{"compound": "FeMoSi2", "space_group": "P2_1", "system": "(100)-oriented surface, 14.0 Å film", "method": "PBEsol", "workfunction [eV]": 3.95}
{"compound": "Ag", "system": "film, in (001) orientation,, about 8 Å thick, with Pd for the outermost Ag", "method": "PBEsol", "workfunction [eV]": 5.17}
{"compound": "Co", "system": "film, in (111) orientation,, about 8 Å thick, with Rh for the outermost Co", "method": "MS2", "workfunction [eV]": 5.19}
{"compound": "tetragonal WSi2", "space_group": "I4/mmm", "system": "(100) surface, 4.8 Å film", "method": "WC", "workfunction [eV]": 5.03, "observed": "WSi2 (I4/mmm): work function = 4.7 eV (approximate mid-value of reported values)"}
{"compound": "LaNi2Si2", "system": "film, in (100) orientation,, about 8 Å thick (on the ordered crystal's own axes)", "method": "PBE", "workfunction [eV]": 3.48}
{"compound": "ordered Zr0.5Ti0.5N", "space_group": "Pmmn", "system": "(100)-oriented surface, 4.6 Å film", "method": "PBE", "workfunction [eV]": 3.47}
{"compound": "TaW2", "space_group": "P-3m1", "system": "(10-10)-oriented surface, 15.8 Å film", "method": "r2SCAN", "workfunction [eV]": 4.17}
{"compound": "AgCrTe2", "space_group": "R3m", "system": "(11-20) surface, 4.1 Å film", "method": "r2SCAN", "workfunction [eV]": 5.07}
{"compound": "CoPtGe2", "space_group": "Pmn21", "system": "(100) surface, 3.6 Å film", "method": "r²SCAN+rVV10", "workfunction [eV]": 4.90}
{"compound": "HfTiN", "space_group": "Cmmm", "system": "(010)-oriented surface, 7.5 Å film", "method": "PBE", "workfunction [eV]": 3.57}
{"compound": "Ru", "system": "film, in (111) orientation,, about 13 Å thick, with Ni for the outermost Ru", "method": "LDA", "workfunction [eV]": 5.08}
{"compound": "ordered Hf0.5Ti0.5Si", "space_group": "Pmn2_1", "system": "(100)-oriented surface, 7.4 Å film", "method": "revPBE", "workfunction [eV]": 3.64}
{"compound": "AuCuSn2", "space_group": "P-3m1", "system": "(11-20) surface, 4.3 Å film", "method": "PBEsol", "workfunction [eV]": 4.46}
{"compound": "MoPt2-type VPt2", "system": "(010)-oriented surface, 5.7 Å film", "method": "r2SCAN", "workfunction [eV]": 4.67}
{"compound": "trigonal PtBi2", "space_group": "P31m", "system": "(10-10)-oriented surface, 17.3 Å film", "method": "PBEsol", "workfunction [eV]": 4.23}
{"compound": "TiFe3Co2", "space_group": "Cmmm", "system": "(100) surface, 6.0 Å film", "method": "PBE", "remark": "doubtful", "workfunction [eV]": 4.60}
{"compound": "ZnGeN2", "space_group": "R-3m", "system": "(10-10)-oriented surface, 3.5 Å film", "method": "PBE", "workfunction [eV]": 5.11}
{"compound": "Nb4CN2", "space_group": "I-4m2", "system": "(100) surface, 6.6 Å film", "method": "PBE", "workfunction [eV]": 3.02}
{"compound": "HfCoNiSi2", "space_group": "I-4m2", "system": "(100)-oriented surface, 7.5 Å film", "method": "PBE", "workfunction [eV]": 4.43}
{"compound": "dhcp K", "system": "(10-10)-oriented surface, 12.2 Å film", "method": "r2SCAN", "workfunction [eV]": 2.34, "observed": "K (Im-3m): work function = 2.3 eV"}
{"compound": "orthorhombic Cu2GeSe3", "space_group": "Imm2", "system": "(010) surface, 17.8 Å film", "method": "LDA", "workfunction [eV]": 5.11}
{"compound": "Li", "system": "(0001) film, about 10 Å thick, with Ag for the outermost Li", "method": "PBEsol", "workfunction [eV]": 4.05}
{"compound": "Si2CGe", "space_group": "Pmn2_1", "system": "(100)-oriented surface, 11.7 Å film", "method": "LDA", "workfunction [eV]": 4.96}
{"compound": "Au", "space_group": "Fm-3m", "system": "(001) surface, 8.2 Å film", "method": "RPBE", "workfunction [eV]": 4.87, "observed": "work function = 5.47 eV (fcc, single crystal, (001) face)"}